Computed values

Within r²SCAN, rocksalt tin monoselenide (space group Fm-3m, #225) is found to have a G_H of 32.33 GPa, an E_Hill of 80.84 GPa, a second-order elastic constant C11 of 137.6 GPa, a second-order elastic constant C12 of 12.12 GPa, a second-order elastic constant C44 of 20.04 GPa and a Hill-averaged Poisson ratio of 0.250. When SnSe (α, Pnma) is measured, the shear modulus is 16 GPa, the Young's modulus is 39 GPa and the Poisson's ratio is 0.22.
Within GGA-PBE, orthorhombic magnesium silicon nitride is found to have a computed band gap of 4.14 eV. Experimentally, MgSiN2 (Pna21) has a band gap of 5.6 eV (wurtzite-type superstructure, orthorhombic, powder, X-ray absorption and emission spectroscopy).
Within EAM (force field), Zr2Ni (space group I4/mcm, #140) (at 6 GPa) is found to have a minimum optical phonon frequency ω_min at the Γ point (imaginary modes negative) of 104.2 cm-1.
rhombohedral barium bismuthate was studied in MACE-MPA-0 (machine-learned potential), where its energy per atom referenced to the C2/m structure equals -0.28 meV atom⁻¹.